Computed values

Task: estimate the GGA-PBEsol result for platinum palladium nickel silicide (PtPdNi₂Si₄) (space group Pm, No. 6) (+2.4% biaxial strain in the (010) plane).
Answer: lattice constant a 5.471 Å, lattice constant b 3.318 Å, lattice constant c 5.926 Å, density 8.200 g/cm³, mean distance to the nearest neighbour 2.335 Å and shortest distance from Si to its first shell of neighbours 2.306 Å

Q: What does GGA-PBE give for Hf₂S₃O (space group P2₁, No. 4) (-0.8% biaxial strain in the (100) plane)?
A: The lattice constant a is 5.896 Å, the lattice constant b is 5.935 Å, the lattice constant c is 6.548 Å, the density is 6.832 g/cm³, the mean distance to the nearest neighbour is 2.296 Å and the shortest distance from O to its first shell of neighbours is 2.102 Å.

Q: What does GGA-PBE give for TaLaP₂Cl₂ (space group R3̄m, No. 166) (at 2 GPa)?
A: The lattice constant a is 4.706 Å, the lattice constant c is 21.14 Å, the density is 5.560 g/cm³, the mean distance to the nearest neighbour is 2.591 Å, the shortest distance from La to its first shell of neighbours is 2.951 Å and the longest distance from La to its first shell of neighbours is 3.197 Å.

Task: estimate the GGA-PBEsol result for Sn2GeSiO8 (space group P2/m) (-3% biaxial strain in the (001) plane).
Answer: lattice constant a 4.408 Å, lattice constant b 2.919 Å, lattice constant c 9.424 Å, density 6.384 g/cm³, mean distance to the nearest neighbour 1.874 Å and shortest distance from Ge to its first shell of neighbours 1.896 Å

Q: What does GGA-PBE give for Ca2CrO4 (space group I4/mmm) (+1.5% biaxial strain in the (001) plane)?
A: The lattice constant a is 3.771 Å, the lattice constant c is 11.95 Å, the density is 3.834 g/cm³, the mean distance to the nearest neighbour is 2.015 Å, the shortest distance from Ca to its first shell of neighbours is 2.262 Å and the longest distance from Ca to its first shell of neighbours is 2.262 Å.

Task: estimate the GGA-PBEsol result for tantalum niobium phosphide (TaNb₂P₃) (space group Imm2, No. 44).
Answer: lattice constant a 3.314 Å, lattice constant b 3.315 Å, lattice constant c 33.90 Å, density 8.198 g/cm³, mean distance to the nearest neighbour 2.516 Å and shortest distance from P to its first shell of neighbours 2.513 Å

Q: What does r²SCAN give for Ti2NbVN4 (space group Pmmm)?
A: The lattice constant a is 3.001 Å, the lattice constant b is 4.269 Å, the lattice constant c is 6.022 Å, the density is 6.362 g/cm³, the mean distance to the nearest neighbour is 2.095 Å and the shortest distance from N to its first shell of neighbours is 2.076 Å.

Q: What does GGA-PBE give for CdZn5S5Se (space group P3m1)?
A: The lattice constant a is 3.930 Å, the lattice constant c is 19.39 Å, the density is 4.345 g/cm³, the mean distance to the nearest neighbour is 2.380 Å, the shortest distance from Se to its first shell of neighbours is 2.442 Å and the longest distance from Se to its first shell of neighbours is 2.475 Å.

Q: What does GGA-PBEsol give for CoFe (space group Pm-3m) (+1% uniaxial strain along [111])?
A: The lattice constant a is 2.802 Å, the density is 8.661 g/cm³, the mean distance to the nearest neighbour is 2.420 Å, the shortest distance from Co to its first shell of neighbours is 2.420 Å, the longest distance from Co to its first shell of neighbours is 2.447 Å and the mean transverse strain is -0.224 %.
When unstrained CoFe (CsCl type, Pm-3m) is measured, a = 2.857 Å. When unstrained CoFe (wairauite, Pm-3m) is measured, the density is 8.23 g/cm³ (calculated from X-ray cell).

Q: What does GGA-PBE give for lanthanum manganese germanide (LaMn₂Ge₂) (space group I4/mmm, No. 139)?
A: The lattice constant a is 4.056 Å, the lattice constant c is 11.13 Å, the density is 7.150 g/cm³, the mean distance to the nearest neighbour is 2.597 Å, the shortest distance from La to its first shell of neighbours is 3.197 Å and the longest distance from La to its first shell of neighbours is 3.443 Å.
When it is measured, a = 4.204, c = 10.996 Å.

Task: estimate the PBE+D3(BJ) result for ScNbPTe2 (space group R3m).
Answer: lattice constant a 3.656 Å, lattice constant c 28.84 Å, density 6.326 g/cm³ and mean distance to the nearest neighbour 2.657 Å

Q: What does r2SCAN+rVV10 give for zinc cadmium lead oxide (ZnCdPbO₃) (space group P4mm, No. 99)?
A: The lattice constant a is 4.047 Å, the lattice constant c is 11.56 Å, the density is 7.594 g/cm³ and the mean distance to the nearest neighbour is 2.153 Å.

Q: What does GGA-PBEsol give for 24R-SiC (space group R3m) (+2% biaxial strain in the (0001) plane)?
A: The lattice constant a is 3.143 Å, the lattice constant c is 60.20 Å, the density is 3.103 g/cm³, the mean distance to the nearest neighbour is 1.894 Å, the shortest distance from Si to its first shell of neighbours is 1.892 Å and the longest distance from Si to its first shell of neighbours is 1.917 Å.
Experimentally, unstrained SiC (27R, R3m) has a = 3.08, c = 68 Å. Experimentally, unstrained SiC (phase not stated) has a density of 3.17 g/cm³ (293 K).

Q: What does GGA-PBEsol give for zirconium nickel germanide (ZrNiGe₂) (space group Pmn2₁, No. 31) (-2% biaxial strain in the (010) plane)?
A: The lattice constant a is 3.827 Å, the lattice constant b is 6.092 Å, the lattice constant c is 5.320 Å, the density is 7.904 g/cm³, the mean distance to the nearest neighbour is 2.452 Å and the shortest distance from Zr to its first shell of neighbours is 2.650 Å.

Q: What does GGA-PBEsol give for L10 FeNi (space group P4/mmm, No. 123) (+2% uniaxial strain along [001])?
A: The lattice constant a is 2.454 Å, the lattice constant c is 3.595 Å, the density is 8.782 g/cm³, the mean distance to the nearest neighbour is 2.454 Å, the shortest distance from Ni to its first shell of neighbours is 2.454 Å and the longest distance from Ni to its first shell of neighbours is 2.499 Å.
Measurements on unstrained FeNi (tetrataenite, P4/mmm) find a = 2.533, c = 3.582 Å (X-ray diffraction) and a density of 8.28 g/cm³.

Task: estimate the r2SCAN+D3(BJ) result for WMo3STe7 (space group Pm).
Answer: lattice constant a 6.190 Å, lattice constant b 3.456 Å, lattice constant c 13.94 Å, density 7.784 g/cm³, mean distance to the nearest neighbour 2.680 Å and β of the conventional cell 91.61 °

Q: What does GGA-PBE give for ZnCdSSe (space group Pmm2, No. 25) (+1% biaxial strain in the (010) plane)?
A: The lattice constant a is 4.115 Å, the lattice constant b is 4.090 Å, the lattice constant c is 5.945 Å, the density is 4.793 g/cm³, the mean distance to the nearest neighbour is 2.474 Å and the shortest distance from Se to its first shell of neighbours is 2.490 Å.

Task: estimate the GGA-PBEsol result for rhombohedral Sb.
Answer: lattice constant a 4.325 Å, lattice constant c 11.04 Å, density 6.784 g/cm³, mean distance to the nearest neighbour 2.933 Å, shortest distance from Sb to its first shell of neighbours 2.933 Å and longest distance from Sb to its first shell of neighbours 3.289 Å
Measurements on Sb (R-3m) find a = 4.301, c = 11.222 Å (A7) and a density of 6.69 g/cm³ (hexagonal, 293 K).

Task: estimate the GGA-PBEsol result for Sr2HfTiO6 (space group P4/mmm) (-2.4% biaxial strain in the (001) plane).
Answer: lattice constant a 5.505 Å, lattice constant c 4.070 Å, density 6.700 g/cm³, mean distance to the nearest neighbour 2.103 Å, shortest distance from Ti to its first shell of neighbours 1.891 Å and longest distance from Ti to its first shell of neighbours 2.035 Å

Q: What does GGA-PBEsol give for a 2D slab of magnesium cadmium chloride (MgCdCl₄) (+1% uniaxial strain in its plane, at right angles to a shortest lattice vector)?
A: The lattice constant a is 3.691 Å, the lattice constant b is 6.508 Å, the mean distance to the nearest neighbour is 2.533 Å, the height between the outermost atoms is 2.837 Å, the shortest distance from Cl to its first shell of neighbours is 2.518 Å and the longest distance from Cl to its first shell of neighbours is 2.636 Å.

Task: estimate the GGA-PBE result for HfGeSi₂O₈ (space group Pmmm, No. 47) (+3.6% uniaxial strain along [100]).
Answer: lattice constant a 2.984 Å, lattice constant b 6.325 Å, lattice constant c 6.282 Å, density 6.096 g/cm³, mean distance to the nearest neighbour 1.870 Å and shortest distance from Ge to its first shell of neighbours 1.810 Å

Task: estimate the GGA-PBEsol result for CdZn₂Sn intermetallic (space group F4̄3m, No. 216).
Answer: lattice constant a 6.819 Å, density 7.582 g/cm³ and mean distance to the nearest neighbour 2.953 Å

Task: estimate the GGA-PBEsol result for a 2D slab of GeSb₂Se₂Te₂.
Answer: lattice constant a 4.064 Å, mean distance to the nearest neighbour 2.845 Å, height between the outermost atoms 10.63 Å, shortest distance from Te to its first shell of neighbours 2.954 Å and longest distance from Te to its first shell of neighbours 3.126 Å

Q: What does GGA-PBEsol give for scandium bismuth iron oxide (ScBi₂FeO₆) (space group R3, No. 146) (-1% biaxial strain in the (0001) plane)?
A: The lattice constant a is 5.587 Å, the lattice constant c is 14.20 Å, the density is 7.977 g/cm³, the mean distance to the nearest neighbour is 2.054 Å, the shortest distance from O to its first shell of neighbours is 1.948 Å and the longest distance from O to its first shell of neighbours is 2.458 Å.